Calculated properties

| compound | space group | functional | remark | result | experimental value |
|---|---|---|---|---|---|
| hübnerite (manganese tungstate) | - | r2SCAN+rVV10 | the highest polar mode's | TO phonon at Γ 831 cm⁻¹ | - |
| 2H-molybdenum diselenide | - | r2SCAN+D3 | - | volume 20.5 Å³/atom | - |
| CsCl-type thallium bromide | Pm-3m | r2SCAN+rVV10 | - | static dielectric constant 36.5 | static permittivity = 30 |
| hexagonal zinc sulfide | - | optB86b-vdW | - | isotropic shear modulus 32.2 GPa; isotropic Young's modulus 84.3 GPa; isotropic Poisson's ratio 0.310; elastic constant C11 120 GPa; elastic constant C12 56.6 GPa; elastic constant C13 42.6 GPa | shear modulus = 33.3 GPa (single crystal), Young's modulus = 87.3 GPa (single crystal), Poisson's ratio = 0.31 (single crystal), C11 = 122 GPa (single crystal, ultrasonic), C12 = 59 GPa (single crystal, ultrasonic), C13 = 50.9 GPa |
| tetragonal strontium carbide | - | LDA | - | computed band gap 1.27 eV | - |
| alpha-VIr | Cmmm | B3LYP | - | volume 14.1 Å³/atom | volume = 13.67 Å³/atom (diffraction) |
| Mn5Si3O12 | Ia-3d | AM05 | - | spin moment of Mn 4.23 μB | - |
| Si2ON2 (disilicon dinitride oxide) | Cmc21 | r2SCAN | - | computed band gap 5.61 eV | - |
| elpasolite cesium sodium iron chloride | - | r2SCAN+D3 | with HSE06's ε∞ | highest phonon at Γ with LO-TO splitting 300 cm⁻¹ | - |
| zabuyelite (Li2CO3) | C2/c | B3LYP | - | computed band gap 7.49 eV | optical gap = 7.5 eV (roughly, between 7.1 and 7.6 eV by the onset's assumed shape, at 295 K, by reflection electron energy loss spectroscopy) |
| Mo2Hf | Fd-3m | r2SCAN+D4 | - | lattice constant a 7.537 Å | a = 7.555 Å (η, MgCu2 type) |
| FeAl | Pm-3m | MS2 | in its own antiferromagnetic order | net magnetic moment 0.00 μB/atom | - |
| rock-salt PbSe | Fm-3m | PET-MAD (a learned potential that was trained on r2SCAN), at its own relaxed structure and not DFT's | - | volume 29.6 Å³/atom | volume = 28.71 Å³/atom (diffraction) |
| Nb5Ge3 | I4/mcm | LDA | - | net magnetic moment 0.00 μB/atom | - |
| Fe2As (diiron arsenide) | P4/nmm | PBE+D3 | - | longitudinal speed of sound 5.06 km/s; transverse speed of sound 2.13 km/s; Debye temperature 307 K | Debye temperature = 296 K (polycrystal, calorimetric, low-temperature specific heat) |
| Al20Ti2La | Fd-3m | PBE | - | volume 17.5 Å³/atom | volume = 17.52 Å³/atom (298 K, diffraction) |
| AlV4S8 | F-43m | optB88-vdW | - | lattice constant a 9.706 Å | a = 9.656 Å (X-ray powder diffraction) |
| AlB2-type zirconium diboride | - | vdW-DF2 | - | elastic constant C33 373 GPa; elastic constant C44 217 GPa; elastic constant C66 222 GPa | C33 = 436.1 GPa (single crystal, 300 K), C44 = 248 GPa (hexagonal), C66 = 255.4 GPa (single crystal, 300 K, rectangular parallelepiped resonance) |
| rock-salt barium oxide | Fm-3m | BLYP | - | bulk modulus 64 GPa | bulk modulus = 72 GPa (adiabatic) |
| Ba6Al4B14O33 | P-1 | RPBE | - | lattice constant a 7.184 Å; lattice constant b 14.335 Å; lattice constant c 15.034 Å; cell angle α 87.18 degrees; cell angle β 88.79 degrees; cell angle γ 84.44 degrees | - |
| full-Heusler SnMnPd2 | - | vdW-DF3-opt2 | - | volume 16.1 Å³/atom | volume = 16.25 Å³/atom (diffraction) |
| KTP-type rubidium titanyl arsenate | - | PBE0 | of the electrons alone, at long wavelengths | refractive index 1.80; birefringence 0.0741 | refractive index = 1.8456 (single crystal, at 587.56 nm, middle principal value, 293 K), size of the birefringence = 0.0782 (at 1064 nm) |
| ScNi2 | Fd-3m | BEEF-vdW | - | spin moment of Sc 0.00 μB; spin moment of Ni 0.00 μB | - |
| C15 Rh2Lu | - | rev-vdW-DF2 | - | net magnetic moment 0.00 μB/atom | - |